SCAN run on CdMn2ZnTe4 (R3m, no. 160) finished: magnetic moment = 1.25 μB/atom
DFT-PBEsol run on hexagonal FeGe, strained +3.6% in shear between [0001] and [1-100] finished: magnetic moment = 0.64 μB/atom [experimental value: unstrained FeGe (cubic B20, P213): saturation moment per atom = 0.5 μB]
DFT-PBEsol run on Fe2PtNi9 (Cmmm, no. 65), +0.8% uniaxial deformation along [100] finished: magnetic moment = 0.95 μB/atom
DFT-PBEsol run on FeAs (Pnma, no. 62), constrained to the FeP lattice finished: magnetic moment = 0.00 μB/atom
DFT-PBE run on RuCo7 (Amm2, no. 38), under uniaxial strain of +2% in the [010] direction, other dimensions fixed finished: magnetic moment = 1.42 μB/atom
DFT (LDA) run on Mn2AsBr (R3m, no. 160) finished: magnetic moment = 0.00 μB/atom
WC run on MnFeNi6 (P4/mmm), +2% biaxial strain in the (001) plane finished: magnetic moment = 1.24 μB/atom
rev-vdW-DF2 run on Cu2OF2 (C2/m, no. 12), constrained to the Sn2OF2 lattice finished: magnetic moment = 0.40 μB/atom
DFT-PBEsol run on Mn2Ni2N (Cmmm, no. 65) finished: magnetic moment = 1.16 μB/atom
DFT-PBE run on MnZn4S5 (P3m1) finished: magnetic moment = 0.50 μB/atom
DFT-r2SCAN run on CaVGe2O7 (Ama2, no. 40) finished: magnetic moment = 0.09 μB/atom
PBE+U run on Gd2NiCu4B4 (C2/m) finished: magnetic moment = 1.30 μB/atom
RPBE run on FeCo2Pt3Ni2 (P4mm, no. 99) finished: magnetic moment = 1.12 μB/atom
DFT-PBEsol run on MnFeGa4O8 (F-43m, no. 216) (remark: not the ground state) finished: magnetic moment = 0.65 μB/atom
DFT-PBE run on BaMnZn2 (P4/mmm, no. 123), collinear AFM, moments changing sign from one (100) plane to the next finished: magnetic moment = 0.00 μB/atom
DFT (LDA) run on Mn2PCl (P-6m2, no. 187), constrained to the Mn2AsCl lattice finished: magnetic moment = 0.00 μB/atom
DFT (LDA) run on MnCoAgSn (F-43m, no. 216), +1.6% uniaxial deformation along [111] finished: magnetic moment = 0.97 μB/atom
DFT-PBEsol run on MnFe3B4 (Pm, no. 6), (001) biaxial strain, ε = +1% finished: magnetic moment = 0.66 μB/atom
DFT-PBE run on CuFeCoAu (Pmm2, no. 25), (001) biaxial strain, ε = -0.8% finished: magnetic moment = 1.15 μB/atom
DFT (LDA) run on Mn2SeTe, isolated sheet finished: magnetic moment = 0.63 μB/atom
DFT-PBEsol run on Fe2CoNi (R-3m, no. 166) finished: magnetic moment = 1.73 μB/atom
rSCAN run on MoRu (Pm-3m, no. 221) (remark: doubtful) finished: magnetic moment = 0.72 μB/atom
PBE+U run on Rb3FeNi2F9 (P63/mmc, no. 194) finished: magnetic moment = 0.00 μB/atom
DFT-PBE run on SrCaRu2O6 (I-42m, no. 121), -1.5% uniaxial deformation along [100] finished: magnetic moment = 0.38 μB/atom